According to GGA-PBE, Sc3GaO6 (No. 146) has a cell volume per atom of 11.5 Å3/atom. At the DFT-LDA level, Te-I shows a cell volume per atom of 31.5 Å3/atom. As measured, it has a volume of 33.77 Å³/atom (diffraction). At the GGA-PBEsol level, V_Si^{×} (site 2 of 3) in Si5C3Ge2 (No. 5) (30-atom cell, from the pure elements) shows an E_form of 3.66 eV. At the SevenNet-0+D3(BJ) (machine-learned potential) level, a freestanding sheet of 4H-SnS2 (3 layers) shows a cleavage energy Ecl of 0.30 J/m². At the vdW-DF2 level, the orthorhombic Bi2Se3(001) surface (No. 62) (5.7 Å film) shows an ionization potential (IP) of 5.35 eV. At the GGA-PBEsol level, a neutral vanadium-on-Nb antisite in NbVC2 (No. 166) (28-atom cell) shows a N(E) within ~0.4 eV of EF of 0.485 states/eV per atom. At the PET-OMAD-S (machine-learned potential) level, Pb_Ti^{×} (5-fold site) in Ti2ZrPb3O9 (No. 8) (30-atom cell, from the pure elements) shows an E_form of 7.80 eV. According to GGA-PBEsol, Al3In2P5 (No. 44) has a hole effective mass (harmonic mean over directions) of 0.286 m_0, a G_VRH of 39.87 GPa and a Young's modulus (Voigt–Reuss–Hill average) of 102.3 GPa. At the GGA-PBEsol level, the AlCoO3(10-11) surface (No. 148) (7.9 Å film) shows a surface energy per unit area of 2.65 J/m². According to HSE06@PBE, N_O (site 3 of 3) in Ta2O5 (No. 65) (10% N) (remark: doubtful) has a calculated largest energy gap near the Fermi level of 2.377 eV. When Ta2O5 (phase not stated) is measured, the band gap is 4.0 eV (n-type). According to WC, the (100) surface of ε-Ti2N (P42/mnm) (7.4 Å film) has a N(E) within ~0.2 eV of EF of 1.217 states/eV per atom. According to PBE+D3(BJ), Sc_Nb (site 4 of 4) in Nb4Se7Te (No. 156) (1 in 12) has a unit-cell edge length a of 3.472 Å, a cell length c of 24.72 Å, a ⟨dNN⟩ (dopant site, 6-fold coordination) of 2.675 Å and a volume change per atom of 1.095 %. According to HSE06 hybrid DFT, the (10-11) surface of TiO2 (P3121) (3.9 Å film) has a calculated min. direct gap of 4.109 eV. Measurements on bulk TiO2 (anatase, I41/amd) find a smallest direct gap of 3.5 eV. At the r2SCAN meta-GGA level, V_O^{×} (next to 3 Mg and 3 Zn) in ZnMg2O3 (No. 11) (24-atom cell) shows a calculated largest energy gap near the Fermi level of 2.737 eV and a calculated occupied-unoccupied gap of 2.737 eV. According to r2SCAN meta-GGA, Cs2SeBr6 (No. 225) has a calculated VBM–CBM gap of 2.10 eV. According to HSE06@PBE, the β-PbF2(111) surface (13.6 Å film) has an ionization potential (IP) of 7.59 eV. At the PBE+D3(BJ) level, the (10-10) surface of AuCu3Sn4 (P-3m1) (7.4 Å film) shows a work function Φ of 4.21 eV. At the RPBE level, the Ge2SiC(11-20) surface (No. 156) (7.2 Å film) shows a conduction band minimum below the vacuum level of 4.40 eV. At the GGA-PBEsol level, In_Cd in CdLi (No. 166) (6.25% In) shows a N(E) within ~0.4 eV of EF of 0.349 states/eV per atom. At the HSE06 hybrid DFT level, V_N^{×} (site 1 of 2) in β-Si3N4 (No. 176) (42-atom cell) shows a calculated largest energy gap near the Fermi level of 3.123 eV, a calculated occupied-unoccupied gap of 0.000 eV, a total spin moment per cell of 1 Bohr magnetons and a highest spin moment of any atom of 0.111 Bohr magnetons. When undoped Si3N4 (amorphous) is measured, the band gap is 5.0 eV (approximate value). According to PBE+D3, the Al2In3As5(100) surface (No. 44) (6.3 Å film) has an ionization potential (IP) of 5.07 eV. According to GGA-PBEsol, MoWN2 (No. 156) (remark: without LO-TO splitting) has an ω_max(Γ) of 745 1/cm. According to GGA-PBE, Mo3RuSi8 (No. 65) has a N(E) within ~0.4 eV of EF of 0.338 states/eV per atom. According to revPBE, the AlScN2(010) surface (No. 12) (4.5 Å film) has a conduction band minimum below the vacuum level of 3.03 eV. At the GGA-PBEsol level, the KRbCl2(11-20) surface (No. 166) (9.0 Å film) shows a conduction band minimum below the vacuum level of 1.39 eV. At the r2SCAN meta-GGA level, the W2Ta2CN3(100) surface (No. 44) (4.4 Å film) shows a nearest-neighbor distance averaged over all atoms of 2.073 Å, a height difference between the highest and lowest nuclei in the film of 2.807 Å and a minimum interatomic distance of 2.018 Å. At the GGA-PBEsol level, TaVC2 (No. 174) shows a cell volume per atom of 11.1 Å3/atom. According to DFT-LDA, K2PbPCl (Cmmm) has an E_f of -0.78 eV atom⁻¹. At the GGA-PBE level, the (11-20) surface of AgBiS2 (R-3m) (8.3 Å film) (remark: doubtful: it includes the strain energy of another functional's geometry) shows a surface energy per unit area of 0.25 J/m². At the PBE+rVV10L level, a (10-10) thin film of Sc2InN3 (about 11 Å thick ({211} on the underlying cubic axes), with Sb for the outermost N) shows a work function Φ of 3.87 eV. At the GGA-PBE level, the TiHfGe2Si2(100) surface (No. 5) (8.8 Å film) shows a nearest-neighbor distance averaged over all atoms of 2.582 Å, a height difference between the highest and lowest nuclei in the film of 6.821 Å and a minimum interatomic distance of 2.417 Å. According to optB88-vdW, the MoWC(11-20) surface (No. 160) (6.0 Å film) (remark: doubtful: it includes the strain energy of another functional's geometry) has a surface energy per unit area of 3.45 J/m².